Benchmark for C14H26CoO6 (P-1)

Volume: calculated: r2SCAN+rVV10 8.14 Å³/atom | experiment: 8.88 Å³/atom (298 K, diffraction)